DFT results

CdIrAl2 [Cmcm, no. 63] by r²SCAN -> computed Eg 0.0 eV
HfTi2Sb (1 1 0) surface [Cmcm, no. 63], 7.6 Å slab by PBEsol -> computed Eg 0.0 eV
LiMgH3 [R-3], (11-20) surface, 9.9 Å film by rMGGAC -> computed Eg 3.8 eV
Pd4Cu3Sn2 [C2/m, no. 12] by HSEsol -> computed Eg 0.0 eV
δ-GaSe [P63mc, no. 186], ultrathin sheet, 3 layers thick by rev-vdW-DF2 -> computed Eg 1.1 eV [lab value: GaSe (P63mc): band gap 2.3 eV (film, 3 layers, 77 K, scanning tunnelling spectroscopy)]
Pt2ZnGe2 (11-20) surface [P-3m1, no. 164], 8.6 Å slab by HSE06 -> computed Eg 0.0 eV
BeCdHgS3 [P3m1] by PBEsol -> computed Eg 0.8 eV
CsMgI3 [P63/mmc, no. 194] by LDA -> computed Eg 3.0 eV [lab value: band gap 4.8 eV (CsNiCl3 type, approximate value)]
NaLiZnSe2 (1 1 0) surface [C2/m, no. 12], 15.2 Å slab by r²SCAN -> computed Eg 2.4 eV
TiPt5 [Cmmm], (100) surface, 7.7 Å film by r2SCAN+SOC -> computed Eg 0.0 eV
InSn3 (1 0 0) surface [I4/mmm, no. 139], 4.7 Å slab by v2-sregTM -> computed Eg 0.0 eV
Cu2TeCl6 [R-3, no. 148], ultrathin sheet, 2 layers thick by HSE06+D3 -> computed Eg 2.9 eV